Calculated properties

Calculations on Cu₂MgGeSe₄ (Pmn2₁) with r2SCAN yield a calculated energy band gap of 0.57 eV. Calculations on AlPaO₄ (I4₁/amd) with r2SCAN yield a mass per unit volume of 6.95 g/cm3, an energy relative to competing phases of 17 meV/atom and a cohesive energy of the solid of 7.16 eV/atom. With HSE06, we obtain for Ba6Al2TeO12 (Fmmm) a calculated energy band gap of 4.00 eV. With r2SCAN, we obtain for Li4Sc3Zr7Ir8Cu3Sn6Sb4 (Pm) a ΔE_f of -0.82 eV/atom. Calculations on the Lu₃AlN(210) surface (Pm-3m) with r2SCAN yield an E_vac − E_F of 3.41 eV. With r2SCAN, we obtain for Ni₂As (Cmc2₁) a total magnetic moment per atom of 0.00 Bohr magnetons per atom. Calculations on KGa₂RuO₆ (Cmcm) with HSE06 yield a calculated energy band gap of 2.51 eV. With HSE06, we obtain for Ga₂Se₅ (C2) a calculated energy band gap of 2.09 eV. With r2SCAN, we obtain for Y₈C₅ (C2/m) (remark: with most of the surface rearranged) a degree of elongation of the equilibrium particle shape of 1.04, an equilibrium morphology flatness of 1.46, a Wulff area fraction of the main facet family of 31 %, a mean surface energy of the equilibrium morphology of 0.98 J/m2, a formation energy at a particle size of 5 nm of -0.197 eV/atom and a particle sphericity from the Wulff construction of 0.87. Calculations on Li₇Zr₄N₇ (P3m1) with r2SCAN yield a mass per unit volume of 4.23 g/cm3, an energy relative to competing phases of 104 meV/atom and a cohesive energy of the solid of 4.95 eV/atom. Calculations on InPO4 (I41/amd) with HSE06 yield a calculated energy band gap of 5.25 eV. As measured, InPO4 (orthorhombic, Cmcm) has a band gap of 4.5 eV. With r2SCAN+rVV10, we obtain for Ba₂BiScO₆ (Fm-3m) an average volume per atom of 14.6 Å3/atom. With r2SCAN, we obtain for Co₅Al₃ (Cmmm) a ΔE_f of -0.38 eV/atom. Calculations on the (212) surface of Mg3Cu2 (P42/mnm) with r2SCAN yield an E_vac − E_F of 3.90 eV. With learned potential, on a structure that it relaxed and DFT didn't, we obtain for the NiPt₂AgAu(010) surface (Cmmm) (slab: large) an oxygen adsorption energy predicted by a machine-learning interatomic potential on a structure optimised by the potential rather than by DFT of 2.71 eV, an OOH adsorption energy E_ads by machine-learned force field (MLFF-optimised geometry, not re-optimised with DFT) of 4.44 eV and a machine-learning force field (MLFF) ΔE_ads(O) − ΔE_ads(OOH) after MLFF relaxation with no DFT refinement of -1.73 eV. Calculations on the (017) surface of Ni2CrTh4N7 (Immm) with r2SCAN+rVV10 yield an E_vac − E_F of 3.44 eV. Calculations on KIr₂B₂ (I4/mmm) with r2SCAN yield an average volume per atom of 18.2 Å3/atom. Calculations on ScRhO3 (R3c) with HSE06 yield a calculated energy band gap of 3.07 eV. Calculations on the SmRu₂Si₂(001) surface (I4/mmm) (another cut) with LDA yield a surface energy of 1.78 J/m2. With r2SCAN, we obtain for CoMnMoN₃ (Cm) a ΔE_f of -0.40 eV/atom. With r2SCAN, we obtain for the Ba₃Rh₂O₉(10-14) surface (R-3c) a surface energy of 0.61 J/m2. With r2SCAN, we obtain for the KW₅ReAsTe₇(100) surface (Pm) (remark: on the Te side of (100), next to As) a dissociative adsorption barrier of gas-phase CH₄ (r2SCAN) of 1.56 eV, a final-state energy for CH₄ dissociation onto adjacent sites (r2SCAN) of -0.31 eV and a CH₄ dissociation TS energy (r2SCAN) of 1.56 eV. Calculations on the η′-Cu₆Sn₅(31-4) surface with RPBE yield a surface energy of 0.61 J/m2. With BEEF-vdW, we obtain for K₃BiO₃ (I-43m) a ΔE_f of -1.44 eV/atom. With r2SCAN, we obtain for Ir₆BeGa₄Al (C2/m) a mass per unit volume of 15.30 g/cm3, an energy relative to competing phases of 4 meV/atom, a cohesive energy of the solid of 5.70 eV/atom and a DOS at the Fermi level of 0.11 per eV per atom. Calculations on LiCo14Ni6 (P-3m1) with r2SCAN yield an incompressibility of 196 GPa. Calculations on TiZnGa2 (P4/mmm) (pH: 7) with a Pourbaix diagram (r2SCAN, with tabulated energies of ions and oxides) yield a Pourbaix decomposition energy at pH 7 and 0 V of 1.72 eV/atom, a fraction of non-O, non-H atoms dissolved or released as gas at pH 7 and 0 V of 0.00 % and a PBR based on oxygen-containing solid products (pH 7, 0 V) of 1.7. With r2SCAN+rVV10, we obtain for the NiRuTe₄(102) surface (P2₁/c) a surface energy of 0.86 J/m2. Calculations on AuReN₂ (P-6m2) with r2SCAN yield an average volume per atom of 11.7 Å3/atom. Calculations on KBiSe2 (C2/c) with r2SCAN+rVV10 yield a shear modulus G of 18 GPa and a tensile modulus of 42 GPa. Calculations on AcVO4 (P21/c) with r2SCAN+rVV10 yield a ΔE_f of -3.36 eV/atom. Calculations on the hydrogen interstitial in Sc₄ZrN₄ (I4/m) with r2SCAN yield an E_b of one added H atom of 0.66 eV, a lattice volume expansion due to a single hydrogen interstitial of -0.5 Å^3 and a Δμ_tot of the cell upon incorporation of a single H atom of 0.00 μ_B.